trigonal ordered Ga0.125Al0.875Sb in P3m1, #156 by r2SCAN => average volume per atom 29 Å^3/atom
monoclinic PbCu2SiSe2Te2 in C2, #5 by HSE06 (remark: without LO-TO splitting) => highest-frequency Γ mode without LO–TO splitting 396 cm⁻¹
tetragonal TiAlSe in P4/nmm, #129 by MACE-MPA-0 (machine-learned potential) (remark: without LO-TO splitting) => highest-frequency Γ mode without LO–TO splitting 396 cm⁻¹
alpha-V2O5, -1% equibiaxial strain in (001) by r2SCAN (remark: without LO-TO splitting) => highest-frequency Γ mode without LO–TO splitting 1065 cm⁻¹; vs experimental value: unstrained V2O5 (Pmmn): highest zone-centre phonon = 992 cm⁻¹ (Raman spectroscopy)
tetragonal In2NAs in P-4m2, #115, -0.8% equibiaxial strain in (001) by v2-sregTM => density of states within about 0.2 eV of the Fermi energy 0.195 states/eV per atom, average Fermi velocity 2.891 10⁵ m/s
VWSe3Te in P3m1, on the lattice of NbWSe3Te by r2SCAN+D3(BJ)-ATM => magnetic moment 0.2 μ_B/atom
Ti3ZnAl3Si2 in P-62m by PBEsol => lowest zone-centre optic mode frequency (negative when imaginary) 154.0 cm⁻¹
rhombohedral KZn2BO3Br2 in R32, #155 by MS1 => average volume per atom 23 Å^3/atom
face-centered cubic Pt, ε_[111] = +3%, uniaxial by PBEsol (remark: doubtful) => c-axis ρe-ph at 300 K 9.777 μΩ·cm, EPC constant λ 0.587; vs experimental value: unstrained Pt (Fm-3m): electron–phonon coupling constant = 0.6 (empirical, from tunnelling, Tc and specific heat); unstrained Pt (cubic, Fm-3m): resistivity = 10.5 μΩ cm (293 K)
cubic Ca2AgGa in Fm-3m, #225 by HSE12s => lowest zone-centre optic mode frequency (negative when imaginary) 62.49 cm⁻¹
monoclinic Rb2Ra2SO2 in C2/m, #12 by r2SCANh => average volume per atom 32 Å^3/atom
monoclinic Fr2Ga2Sb2O in C2/m, #12 by PBEsol => average volume per atom 31 Å^3/atom
trigonal BeCd2Se3 in P3m1, #156 by HSE06 => calculated band gap 1.9 eV
hexagonal Y3AgAl5 in P-62m, #189 by PET-MAD-S 1.6 (machine-learned potential) => formation energy -0.5 eV atom⁻¹
rhombohedral LaAl3 in R-3m, #166 by HISS+SOC => density of states within about 0.4 eV of the Fermi energy 0.283 states/eV per atom
orthorhombic CrB, sheared by +1.2% between the [100] and [010] axes by r2SCAN (remark: without LO-TO splitting) => highest-frequency Γ mode without LO–TO splitting 835 cm⁻¹
tetragonal AgIn4AlSe8 in P-42m, #111 by optB86b-vdW => calculated direct band gap 0.441 eV
orthorhombic Bi2S2BrI in Pmm2, #25 by r2SCAN+D4 => average volume per atom 33 Å^3/atom
InAlGa2P2Bi2 in Amm2 by PET-OMat-S (machine-learned potential) => speed of sound (shear waves, polycrystal) 2.083 km s⁻¹, Debye temperature derived from elastic moduli 227.2 K
orthorhombic Co4Ni in Immm, #71 by r2SCAN => lowest zone-centre optic mode frequency (negative when imaginary) 122.3 cm⁻¹
trigonal Cd5ZnSe3Te3 in P3m1, #156 by PBEsol (remark: doubtful: the gap is so narrow that the bands may be inverted) => effective mass of electrons 0.05 m₀
BeMgCd2Te4 in Cm by r2SCAN => mean bond length at the Cd site for 4-fold coordination 2.806 angstrom, mean bond length at the Mg site for 4-fold coordination 2.820 angstrom
cubic Ca3MgO in Pm-3m, #221 by LDA => density of states within about 0.2 eV of the Fermi energy 0.641 states/eV per atom
tetragonal ordered CdS0.2Se0.8 in I-4m2, #119 by PBEsol => bulk elastic modulus 54 GPa
Ti4PAsBi2 in P2/m by PET-OMat-S (machine-learned potential) => average volume per atom 20 Å^3/atom
tetragonal VSiW in I4mm, #107 by PBEsol (remark: doubtful: differences from other cells or methods may come from unequal k-meshes, smearings or other settings) => lowest zone-centre optic mode frequency (negative when imaginary) 178.6 cm⁻¹
trigonal ZrSnSSe3 in P3m1, #156, P = 0.5 GPa by PET-MAD-S 1.6+D3(BJ) (machine-learned potential) (remark: without LO-TO splitting) => highest-frequency Γ mode without LO–TO splitting 304 cm⁻¹
W2PtIr in Amm2, on the lattice of W2PtAg by PBEsol => electron-phonon resistivity at 300 K 65 μΩ·cm
8H-SiC, P = 4 GPa by HISS => calculated band gap 3.2 eV; vs experimental value: SiC (8H, P63mc) at ambient pressure: band gap = 2.86 eV (indirect, exciton gap)
rhombohedral Y3Se2SF3 in R32, #155 by r2SCAN+D3(BJ) => average volume per atom 18 Å^3/atom
KSrBiI6 in P312 by r2SCAN (remark: doubtful) => effective mass of electrons 1.14 m₀
cubic Ti3TaN in Pm-3m, #221 by r2SCAN => average volume per atom 14 Å^3/atom